DFT results

formula  space group  system  theory  remark  result  expt.
fcc Cu  -  -  LDA  -  bulk modulus B0 210 GPa  bulk modulus 140 GPa (fcc)
monoclinic HfSi2GeO8  Pm, No. 6  -  SevenNet-l3i5 (machine-learned potential)  without LO-TO splitting  highest Γ-point phonon frequency 1072 cm⁻¹  -
orthorhombic Ag11CuSn4  Pmm2, No. 25  (001) biaxial strain, ε = -2.4%  PET-MAD-S 1.6 (machine-learned potential)  -  elastic strain energy 6.547 meV/atom; mean biaxial stress (tension positive) -2.432 GPa  -
GeBi2Te4  -  ultrathin sheet  WC  doubtful  electron affinity 4.22 eV  -
monoclinic GeSiN2O  Cc, No. 9  (010) biaxial strain, ε = -3%  PBEsol  -  lattice parameter a 8.874 Å; lattice constant b 5.722 Å; c-axis length 4.841 Å; crystal density 3.911 g/cm3; average nearest-neighbor distance 1.688 Å; d_min(Si–first shell) 1.625 Å  -
SnS  -  ultrathin sheet, uniaxial ε = +0.8% along the shortest lattice translation  PBEsol  -  ionization energy 4.49 eV  -
quartz (SiO2)  P3221, No. 154  (0001) biaxial strain, ε = +2%  BKS (force field)  -  average volume per atom 13.2 A^3/atom  unstrained SiO2 (P3221): volume 12.54 Å³/atom (diffraction)
TiSnS2Se2  -  ultrathin sheet  PBEsol  -  E_form -0.74 eV/atom  -
hexagonal GaP  P63/mmc, No. 194  -  PBE  -  crystal density 4.818 g/cm3; average nearest-neighbor distance 2.590 Å; lattice parameter a 3.618 Å; c-axis length 6.123 Å; closest interatomic contact involving gallium 2.590 Å  GaP (F-43m): density 4.1 g/cm³
monoclinic GeSi8C3  Cm, No. 8  ε_[001] = +2%, uniaxial  rev-vdW-DF2  -  N(E) within ~0.4 eV of EF 0.131 states/eV per atom  -
monoclinic Cd5Zn3Se8  Cm, No. 8  -  PBEsol  doubtful: it includes the strain energy of another functional's geometry  E_form -0.58 eV/atom  -
hexagonal GdFeNi3B  P6/mmm, No. 191  -  PBE+U  -  E_form -0.36 eV/atom  -